Within PET-OMat-S (machine-learned potential), WMo2Si3C6 (space group No. 156) is found to have a lowest q = 0 optical phonon frequency ν_opt (minus sign if imaginary) of 49.66 cm^-1.
intermetallic Ni3Au2AgSn2 (space group No. 38) was studied in OFR2, where its near-Fermi-level density of states (DOS, window half-width ≈ 0.2 eV) equals 0.615 states/eV per atom.
the tin silicide SnSi2 (space group No. 139) was studied in DFT-PBEsol, where its atomic volume equals 18.8 Å^3/atom.
Ge2ZrF8 (space group No. 12) (+1% uniaxial strain along [010]) was studied in revM06, where its calculated smallest direct gap equals 7.693 eV.
Within TASK, PbSrSCl2 (space group No. 10) (on the lattice of SrCaSCl2) is found to have a conduction-band effective mass of 0.59 m₀.
Experiment gives Pt3Sn (Pm-3m) a volume of 16.00 Å³/atom (diffraction). L12 Pt3Sn (space group Pm-3m) was studied in DFT-r2SCAN, where its atomic volume equals 16.4 Å^3/atom.
Within PET-OMat-S (machine-learned potential), Sn4ZnSe5 (space group I4) is found to have a formation energy from the elements of -0.42 eV/atom.
Within r2SCAN+D3(BJ), C3H20N4O10 (space group No. 42) (at 1 GPa) is found to have a calculated smallest direct gap of 5.579 eV.